First-principles data

compound & space group & lab value & theory & volume per atom [Å3/atom] \\
\hline
Y$_{16}$Ru$_5$In$_{14}$ & P2/m & - & DFT (r2SCAN) & 25 \\
CuAgZn & P4/nmm & - & DFT (r2SCAN) & 14 \\
BaMgS$_2$ & Pmmn & - & r²SCAN+rVV10 & 25 \\
Cr$_4$ZnAlC$_2$ & P$\bar{6}$m2 & - & DFT (r2SCAN) & 11 \\
In$_3$Ga$_4$Sn$_4$ & Amm2 & - & DFT (r2SCAN) & 24 \\
BaPt & P63/mmc & volume 30.01 Å³/atom (293 K, diffraction) & DFT (r2SCAN) & 30 \\
Sc4IrAl3 & Pmmm & - & DFT (r2SCAN) & 18 \\
La$_2$SnSb & Cmcm & - & r²SCAN+rVV10 & 34 \\